DFT results

## iron ditelluride [Pa-3, #205]
DFT-r2SCAN results
volume: 24.7 Å³ per atom
expt.: FeTe2 (Pnnm): volume 21.44 Å³/atom (diffraction)

## Rb2HgSnTe4 [I-42m]
r2SCAN+rVV10 results
volume: 35.8 Å³ per atom
expt.: volume 35.31 Å³/atom (100 K, diffraction)

## tetragonal AuCsCl3 perovskite
r2SCAN+rVV10 results
volume: 29.1 Å³ per atom
expt.: volume 30.49 Å³/atom (diffraction)

## Ga2Zn2O5 [R3m, #160]
DFT-r2SCAN results
volume: 10.9 Å³ per atom

## CoHfAs [Pnma, #62]
DFT-r2SCAN results
volume: 14.6 Å³ per atom

## Nb2SrO4 [Pbcm, #57]
DFT-r2SCAN results
volume: 13.4 Å³ per atom

## PdEu2BaO5 [P4/mbm, #127]
DFT-r2SCAN results
volume: 14.5 Å³ per atom
expt.: volume 14.40 Å³/atom (diffraction)

## Mn2VS4 [P-1]
DFT-r2SCAN results
volume: 17.5 Å³ per atom

## CuLu2O4 [I4/mmm, #139]
DFT-r2SCAN results
volume: 11.7 Å³ per atom

## ScLiSi2O6 [C2/c, #15]
DFT-r2SCAN results
volume: 11.0 Å³ per atom
expt.: volume 11.02 Å³/atom (diffraction)

## VBF5 [C2/c, #15]
r2SCAN+U results
volume: 13.1 Å³ per atom

## Li5NCl2 [R-3m, #166]
DFT-r2SCAN results
volume: 13.5 Å³ per atom

## Sr2AgF6 [Cmce]
DFT-r2SCAN results
volume: 15.7 Å³ per atom

## Ga5Sc3O12 [Ia-3d, #230]
DFT-r2SCAN results
volume: 10.7 Å³ per atom

## Ba5B3O9Br [C2221, #20]
DFT-r2SCAN results
volume: 17.5 Å³ per atom

## TaSmNaKO5 [P4/nmm, #129]
DFT-r2SCAN results
volume: 14.8 Å³ per atom

## common salt
DFT-r2SCAN results
volume: 22.1 Å³ per atom
expt.: volume 22.42 Å³/atom (295 K, diffraction)

## SrSb2F12 [P-1, #2]
r2SCAN+rVV10 results
volume: 13.1 Å³ per atom

## AlInMgTe4 [I-4, #82]
r2SCAN+rVV10 results
volume: 33.5 Å³ per atom

## NiGeTeO6 [P-31c, #163]
r2SCAN+U results
volume: 10.6 Å³ per atom

## MnLa2N3 [Immm, #71]
DFT-r2SCAN results
volume: 15.2 Å³ per atom

## ordered In1.5Ga0.5F3 [Fmmm, #69]
DFT-r2SCAN results
volume: 17.8 Å³ per atom

## PrCrO4 [I41/amd]
r2SCAN+U results
volume: 14.6 Å³ per atom
expt.: volume 14.45 Å³/atom (diffraction)

## Bi2BaO4 [C2/m, #12]
r2SCAN+rVV10 results
volume: 18.8 Å³ per atom